Computed values

Compound; Space group; System; Functional; Remark; Result; observed
ordered BeGe0.5Si0.5As2; I-4; -; PET-OMat-S (machine-learned potential); without LO-TO splitting; highest Γ-point phonon frequency 550 cm⁻¹; -
rutile VO2; P42/mnm; shear strain of +1.5% between the [001] and [100] directions; DFT-HSE06; doubtful: the cells may be in different spin or electronic states, so their differences needn't come from the stated change; computed bandgap 1.53 eV; unstrained VO2 (P21/c): band gap = 0.6 eV
CoTi6S2; P-62m; -; MS2; -; near-Fermi-level density of states (DOS, window half-width ≈ 0.2 eV) 0.619 states/eV per atom; -
NiMn4Ta5; P4/mmm; -; DFT (LDA); -; volume 13.6 Å^3/atom; -
ordered Hf1.5Ti0.5CS; P-3m1; +2.4% equibiaxial strain in (0001); DFT-PBEsol; doubtful: the average over energy may be far from the value at the Fermi level itself, and can even change the other way; near-Fermi-level density of states (DOS, window half-width ≈ 0.4 eV) 0.235 states/eV per atom; -
TiPtSe4; P2/m; on the lattice of TiPtS4; r2SCAN+D3(BJ); -; near-Fermi-level density of states (DOS, window half-width ≈ 0.2 eV) 0.177 states/eV per atom; -
NpRh2Ge2; I4/mmm; +1.5% biaxial strain in the (110) plane; r2SCAN-L; -; "near-Fermi-level density of states (DOS, window half-width ≈ 0.2 eV) 0.648 states/eV per atom; near-EF spin polarization 29.10 %; largest atomic spin magnetic moment 3.861 μ_B"; -
Nb3B2; P4/mbm; +1.2% equibiaxial strain in (001); DFT-r2SCAN; -; lattice strain Δd/d0 of the (001) planes -0.654 %; -
IrMn3Ag2; Pm; -3% biaxial strain in the (001) plane; CHGNet 0.3.0 (machine-learned potential); -; volume 15.1 Å^3/atom; -
Pb3Si3N8; P-6; -; DFT-HSE06; -; computed bandgap 1.31 eV; -
Ge3SSe3Te2; P3m1; -1.2% biaxial strain in the (0001) plane; rev-vdW-DF2; doubtful; total energy per atom referenced to zero strain 1.875 meV atom⁻¹; -
wurtzite InSb; -; -; DFT-r2SCAN; without LO-TO splitting; highest Γ-point phonon frequency 176 cm⁻¹; InSb (zincblende, F-43m): highest zone-centre phonon = 179.6 cm⁻¹ (300 K, polarized micro-Raman)
Ag5Mg4Sr; P4/mmm; -; DFT-r2SCAN; -; "arithmetic mean of the Voigt and Reuss shear moduli 22.06 GPa; polycrystalline Young's modulus (Hill) 58.56 GPa; elastic stiffness c11 65.26 GPa; elastic stiffness c12 49.78 GPa; elastic stiffness c13 47.45 GPa; elastic stiffness c33 95.63 GPa"; -
NaAc2OsSe6; Fm-3m; -; DFT-HSE06; -; computed bandgap 0.00 eV; -
Y2Ni3ZnGe4; P-4m2; at 12 GPa; DFT-r2SCAN; -; computed bandgap 0.00 eV; -
NbAlCa2O6; Fm-3m; -; DFT-HSE06; -; me* 0.82 m_e; -
Zn2Hg2Pd; R-3m; -; PET-OMat-S (machine-learned potential); -; "elastic stiffness c11 115.1 GPa; elastic stiffness c12 81.71 GPa; elastic stiffness c13 53.55 GPa; elastic stiffness c33 53.56 GPa; elastic stiffness c44 -2.55 GPa"; -
Zn4Li10O9; P42/nmc; +1.5% equibiaxial strain in (001); DFT-PBEsol; -; volume 9.6 Å^3/atom; -
Mn2CoMg; F-43m; -; optB88-vdW; not the ground state; computed bandgap 0.00 eV; -
ordered Mg0.25Cd0.75S0.625Se0.375; P3m1; -; DFT-r2SCAN; -; me* 0.17 m_e; -
AuNi; Pm-3m; at the lattice parameters of PdAu; DFT (LDA); doubtful; net magnetic moment μ 0.17 Bohr magnetons per atom; -
ordered AlP0.125As0.375Sb0.5; C2; under uniaxial strain of +1.5% in the [010] direction; DFT-r2SCAN; -; volume 25.8 Å^3/atom; -
LiYBaSe3; P21/m; -; DFT (LDA); doubtful: it includes the strain energy of another functional's geometry; E_f -1.96 eV atom⁻¹; -
CoAgCu3; R3m; -3% biaxial strain in the (0001) plane; vdW-DF-C09; -; net magnetic moment μ 0.30 Bohr magnetons per atom; -